Within DFT (PBE), Be1 H3 Li1 [Pnma] is found to have a calculated band gap of 2.44 eV.

Within r2SCAN meta-GGA, NaCuC2 [P4/mmm] is found to have a volume of 17.1 Å³/atom.

Within r2SCAN meta-GGA, Re1 Tc3 [P6_3/mmc] is found to have a shear modulus of 137 GPa and a Young's modulus of 362 GPa.

La1 O6 Ta1 Th1 [Cc] was studied in r2SCAN meta-GGA, where its volume equals 14.2 Å³/atom.

Within r2SCAN meta-GGA, Nb1 Pt1 Se2 [P6_3/mmc] is found to have a bulk modulus of 111 GPa.

Within DFT (PBE), YPt2Si2 [P4/nmm] is found to have a net magnetic moment of 0.00 μB/atom.

raspite (PbWO4) [P21/c] was studied in r2SCAN meta-GGA, where its volume equals 15.2 Å³/atom. Measurements on it find a volume of 14.89 Å³/atom (diffraction).

Within optB86b-vdW, Si(BO3)Cl [R3] is found to have a calculated excess of a free layer's least direct gap over its band gap of 0.00 eV, a depth of a free layer's highest filled level below the vacuum's of 8.07 eV, a step in the vacuum level across a free layer of 0.45 eV, a calculated excess of a free layer's band gap over the crystal's of 0.28 eV and a net moment of a free layer of 0 μB per nm².

Cs2GdGaSe4 [Fddd] was studied in r²SCAN+rVV10, where its volume equals 54.2 Å³/atom.

Within r2SCAN meta-GGA, Ir3 Sn4 Sr1 [P4/mmm] is found to have a shear modulus of 30 GPa and a Young's modulus of 84 GPa.

ThVO4 [I41/amd] was studied in r2SCAN meta-GGA, where its calculated band gap equals 0.40 eV.

Within r2SCAN meta-GGA, Co1 Nb2 [I4/mcm] is found to have a formation energy of -0.09 eV/atom.

cubic double perovskite Cs2BiInBr6 was studied in r²SCAN+rVV10, where its formation energy equals -1.33 eV/atom.

(SCl3)(ICl4) [Cm] was studied in r²SCAN+rVV10, where its calculated band gap equals 2.12 eV.

Within rev-vdW-DF2, Cl1 In1 O1 [Pmmn] is found to have a density of 4.64 g/cm³ and an energy above competing phases of -5 meV/atom. Experiment gives it a density of 4.64 g/cm³.

Within r²SCAN linear response, rhombohedral LaCrO3 is found to have a magnon bandwidth by linear response of 58 meV, a Curie-Weiss temperature by linear response of -353 K and a magnon speed by linear response of 20.0 km/s. As measured, LaCrO3 (Pnma) has a Curie-Weiss temperature of -600 K (very approximate, Curie-Weiss law poorly obeyed).

Ba3 Fe2 O9 Te1 [P-3m1] was studied in r²SCAN+U, where its volume equals 13.3 Å³/atom.

Within HSEsol, BaSrO2 [I41/amd] is found to have a volume of 18.6 Å³/atom.

B1 C1 La2 O2 [I4mm] was studied in r2SCAN meta-GGA, where its largest atomic moment equals 0.15 μB.

Br4 F7 Mg2 Rb3 [I4/mmm] was studied in r²SCAN+rVV10, where its volume equals 20.2 Å³/atom.

YRu2 [Fd-3m] was studied in r2SCAN meta-GGA, where its largest atomic moment equals 0.20 μB, its magnetisation equals 0.07 T, its size of the spin polarisation at Fermi level equals 44 % and its lead of parallel spins over the best other order equals 3 meV per magnetic atom.

Within r2SCAN meta-GGA, VSiB [I41/amd] is found to have a volume of 9.9 Å³/atom.

Fe2 K2 O5 Pd1 [Imma] was studied in r2SCAN meta-GGA, where its formation energy equals -1.51 eV/atom.

Fe1 O4 P1 [C222] (compare: structure) was studied in RPBE, where its band gap in RPBE equals 1.52 eV.

Bi8 Te9 [R-3m] was studied in HSE06 hybrid DFT, where its calculated band gap equals 0.00 eV.

Within HSE06 hybrid DFT, Ga1 Ge1 H1 Sr1 [P3m1] is found to have a volume of 19.3 Å³/atom.

Within r2SCAN meta-GGA, Ag1 Cs1 F5 [P4/mmm] is found to have a volume of 20.2 Å³/atom.

Within DD-r²SCANH with spin-orbit coupling, O2 Pb1 Sn1 [P4/nmm] is found to have a calculated band gap of 1.28 eV.

RhTeCl [P-3m1] was studied in r²SCAN+rVV10, where its volume equals 23.3 Å³/atom.

Cu1 Ir1 [P-6m2] was studied in r2SCAN meta-GGA, where its largest atomic moment equals 0.44 μB, its magnetisation equals 0.23 T, its size of the spin polarisation at Fermi level equals 17 % and its lead of parallel spins over the best other order equals 4 meV per magnetic atom.

Within a Pourbaix diagram (r²SCAN, with tabulated energies of ions and oxides), Pb3Nb4O13 [R3m] is found to have a largest share of its atoms other than O and H that dissolve or leave as gas from pH 5 to 9 and from 0.6 to 1 V of 14 %, a volume of the solids with oxygen that it turns into where it is least stable from pH 5 to 9 and from 0.6 to 1 V, over its own of 0.8, a largest driving force to decompose in water from pH 5 to 9 and from 0.6 to 1 V of 0.02 eV per atom and a log10 of its highest solubility in mol/kg from pH 5 to 9 and from 0.6 to 1 V of -1.3.

Cs2 Pb1 Sn1 [Cc] was studied in r²SCAN+rVV10, where its volume equals 47.8 Å³/atom.